## nickel aluminum oxide Ni2AlO4 (Fd-3m)
GGA-PBE results
remark: doubtful
density of states within about 0.4 eV of the Fermi energy: 0.499 states/eV per atom
spin polarization around the Fermi energy: 77.36 %

## ruthenium cobalt nickel silicide RuCo3NiSi10 (Imm2)
r²SCAN results
density of states within about 0.4 eV of the Fermi energy: 0.334 states/eV per atom

## Ca2Si3C (R32), +2.4% uniaxial strain along [1-100]
GGA-PBEsol results
density of states within about 0.4 eV of the Fermi energy: 0.312 states/eV per atom

## Fe-Co-Ni compound Fe2CoNi (Pmm2), applied [001]–[010] shear of +3.6%
GGA-PBE results
density of states within about 0.4 eV of the Fermi energy: 1.103 states/eV per atom
spin polarization around the Fermi energy: -23.69 %
maximum atom-resolved spin moment: 2.506 μB

## vanadium tin niobium sulfide VSn2NbS8 (P2/m)
LAK results
density of states within about 0.4 eV of the Fermi energy: 0.177 states/eV per atom
spin polarization around the Fermi energy: 70.33 %
maximum atom-resolved spin moment: 1.627 μB

## niobium tungsten selenide NbW3Se8 (Imm2), under an applied pressure of 6 GPa
r2SCAN+rVV10 results
remark: doubtful
density of states within about 0.4 eV of the Fermi energy: 0.245 states/eV per atom

## ordered Zr0.25Ti0.75Si2 (C222)
r2SCAN+rVV10 results
density of states within about 0.4 eV of the Fermi energy: 0.317 states/eV per atom

## titanium tin selenide TiSnSe4 (Imma)
GGA-PBE results
density of states within about 0.4 eV of the Fermi energy: 0.366 states/eV per atom

## tellurium (Te) (Cmmm)
LDA results
density of states within about 0.4 eV of the Fermi energy: 0.593 states/eV per atom
shear modulus (VRH average): 9.14 GPa
E_VRH: 26.07 GPa
Poisson's ratio (Voigt–Reuss–Hill average): 0.426
polycrystalline P-wave velocity: 3.245 km s⁻¹
vt (polycrystal): 1.164 km s⁻¹
measured: Te (P3121): shear modulus 15.7 GPa (291 K), longitudinal speed of sound 2610 m/s, or 2.61 km/s; Te (P3221): transverse speed of sound 1.41 km/s (polycrystal, 98% dense, ultrasonic pulse-echo); Te (hexagonal, P3121): Poisson's ratio 0.33; Te (trigonal, P3121): Young's modulus 43 GPa

## ScB2P3 (Cmcm)
rev-vdW-DF2 results
density of states within about 0.4 eV of the Fermi energy: 0.326 states/eV per atom

## Ru-Ti-Al compound Ru2TiAl3 (Pmmm)
r²SCAN results
density of states within about 0.4 eV of the Fermi energy: 0.491 states/eV per atom

## hafnium tantalum niobium oxide HfTa2NbO8 (Imm2), uniaxially strained by -3% along [010]
GGA-PBE results
density of states within about 0.4 eV of the Fermi energy: 0.389 states/eV per atom
strain energy: 12.78 meV atom⁻¹
tension-positive uniaxial stress: -10.59 GPa